With GGA-PBEsol, we obtain for intermetallic Pd$_5$AuIn$_4$ (P4/mmm, tetragonal) an average volume per atom of 16.8 Å^3/atom.
Calculations on C8H9NOTe (P-1) (at 1.5 GPa) with B1WC yield a theoretical band gap of 3.39 eV.
Calculations on intermetallic Cu$_2$InSn (Pmc2$_1$, orthorhombic) with PET-OMat-S (machine-learned potential) yield an average volume per atom of 18.4 Å^3/atom.
With HSE, we obtain for intermetallic CuInSn$_6$ (R$\bar{3}$, rhombohedral) a theoretical band gap of 0.00 eV.
Calculations on C$_6$H$_6$IP (P2$_1$/m, monoclinic) with DFT-LDA yield an electron effective mass m* of 1.37 m_e.
Calculations on intermetallic TiCo$_2$Al$_5$ (I4/mmm, tetragonal) with GGA-PBEsol yield a bulk elastic modulus of 136 GPa.
With SevenNet-0 (machine-learned potential), we obtain for Ni7AuSn8 (P-3m1) a bulk elastic modulus of 100 GPa.
With SCAN, we obtain for MoNb$_3$C$_2$N$_2$ (P3m1, trigonal) a heat of formation of -0.78 eV/atom.
Calculations on the gold silver telluride AuAg$_2$Te$_2$ (C2/m, monoclinic) ((010)-plane biaxial strain: +1.2%) with GGA-PBEsol yield a N(E) within ~0.2 eV of E$_F$ of 0.284 states/eV per atom, an E$_{strained}$ − E$_{unstrained}$ of 0.358 meV atom⁻¹ and a mean biaxial stress (tension positive) of 0.114 GPa.
With PET-OMat-S (machine-learned potential), we obtain for intermetallic RhCo$_7$ (P$\bar{6}$m2, hexagonal) ((11$\bar{2}$0)-plane biaxial strain: -1.2%) an average volume per atom of 11.1 Å^3/atom.
Calculations on WTi2Ge3 (Amm2) with PET-OMat-S (machine-learned potential) yield a wavenumber of the lowest-lying optical phonon at the Brillouin zone centre (negative if imaginary) of 72.28 cm^-1.
With MACE-MPA-0 (machine-learned potential), we obtain for the manganese aluminum boride MnAlB (Cmmm, orthorhombic) a bulk elastic modulus of 186 GPa.
Calculations on Ga$_7$N$_2$P$_2$Sb$_3$ (R3m, rhombohedral) with WC yield a N(E) within ~0.4 eV of E$_F$ of 0.119 states/eV per atom.
With DFT-LDA, we obtain for KCNS (Pbcm, orthorhombic) (uniaxial strain ∥ [100]: +1%) an E$_{strained}$ − E$_{unstrained}$ of 0.159 meV atom⁻¹ and an axial stress under uniaxial loading (tensile positive) of 0.288 GPa.
Calculations on ordered MgSn$_{0.5}$Si$_{0.5}$N$_2$ (I$\bar{4}$, tetragonal) with MACE-MPA-0 (machine-learned potential) yield a bulk elastic modulus of 140 GPa.
With r²SCAN, we obtain for dimanganese boride (I4/mcm, tetragonal) (uniaxial strain ∥ [100]: -3%) a c of 4.109 Å, a theoretical density of 7.904 g/cm³, an average nearest-neighbor distance of 2.097 Å, a minimum first-shell coordination distance d$_{min}$ of B of 2.054 Å, a longest B–neighbour distance in the first coordination sphere of 2.146 Å and an average lateral strain of 0.913 %. In the lab, unstrained Mn2B (CuAl2 type, I4/mcm) shows a = 5.148, c = 4.208 Å (X-ray diffraction). In the lab, unstrained Mn2B (tetragonal, I4/mcm) shows a density of 7.18 g/cm³ (theoretical density from lattice).
With HSE06+D3(BJ), we obtain for δ-gallium(II) selenide (applied [1$\bar{1}$00]–[11$\bar{2}$0] shear of +1.5%) a theoretical direct gap E$_g$,dir of 1.847 eV. Experiment gives GaSe (P63mc) a band gap of 2.3 eV (film, 3 layers, 77 K, scanning tunnelling spectroscopy).
With GGA-PBEsol, we obtain for C$_4$H$_{14}$Cl$_2$CoN$_2$O$_6$ (P2$_1$/c, monoclinic) a heat of formation of -0.75 eV/atom.
Calculations on ordered InP$_{0.6}$Sb$_{0.4}$ (Imm2, orthorhombic) ((001)-plane biaxial strain: +3%) with PET-MAD-S 1.6 (machine-learned potential) yield an E$_{strained}$ − E$_{unstrained}$ of 10.89 meV atom⁻¹ and a mean biaxial stress (tension positive) of 1.956 GPa.
Calculations on intermetallic Ni$_7$Li$_3$ (C2/m, monoclinic) with BEEF-vdW yield a heat of formation of 0.00 eV/atom.
With EAM (force field), we obtain for intermetallic Fe$_3$PtPd$_4$ (Pmmm, orthorhombic) (remark: without LO-TO splitting) a highest phonon wavenumber at q = 0 (without LO–TO splitting) of 246 cm^-1.
Calculations on Zr5N4 (R-3m) (at 5 GPa) with r²SCAN yield a unit-cell parameter a of 3.218 Å, a c of 39.59 Å, a theoretical density of 7.188 g/cm³, an average nearest-neighbor distance of 2.263 Å, a minimum first-shell coordination distance d$_{min}$ of N of 2.239 Å and a longest N–neighbour distance in the first coordination sphere of 2.300 Å.
With r²SCAN, we obtain for ordered Ba$_{1.5}$Sr$_{1.25}$Ca$_{0.25}$Mg (C2/m, monoclinic) ((010)-plane biaxial strain: -1%) a unit-cell parameter a of 8.411 Å, a unit-cell edge length b of 22.16 Å, a c of 8.411 Å, a theoretical density of 2.965 g/cm³, an average nearest-neighbor distance of 3.784 Å and a minimum first-shell coordination distance d$_{min}$ of Mg of 3.624 Å.
With r²SCAN, we obtain for strontium metaniobate (P$\bar{3}$1m, trigonal) ((0001)-plane biaxial strain: -1.6%) (remark: doubtful: two programs disagree under PBEsol) a hole effective mass (harmonic mean over directions) of 3.951 m_e.